Computed values

BaSr2MgAg2 (I4mm) by HISS → volume 35 Å³ per atom
orthorhombic Nb2Hf2CN3 (Pmmm, no. 47), in the Hf2Zr2CN3 lattice by OFR2 → density of states within about 0.2 eV of the Fermi level 0.407 states/eV per atom
tetragonal NbTl2RbSe4 (I-42m, no. 121) by DFT-PBEsol → lowest optical phonon at the zone centre (negative if imaginary) 23.84 cm⁻¹, mean electronic relative permittivity 7.051, long-wavelength refractive index (mean over directions) 2.655
orthorhombic GaLiSeS (I2_12_12_1, no. 24) by r2SCAN+rVV10 (remark: doubtful: it includes the strain energy of another functional's geometry) → energy of formation -1.1 eV per atom
GeSiC2 (P-4m2), +3% biaxial strain in the (001) plane by MACE-MPA-0 (machine-learned potential) → volume 12 Å³ per atom
CsK2Br3 (P-3m1) by SevenNet-l3i5 (machine-learned potential) → elastic constant C44 8.32 GPa, Poisson's ratio (Hill average) 0.299, longitudinal speed of sound in a polycrystal 2.559 km/s, transverse speed of sound in a polycrystal 1.371 km/s, elastic Debye temperature 131.3 K
rhombohedral BiInCd2O6 (R3, no. 146) by PBE0+SOC → bulk modulus 152 GPa
AlB2-type tantalum diboride by rSCAN → volume 9 Å³ per atom [experiment: volume 8.90 Å³/atom (diffraction)]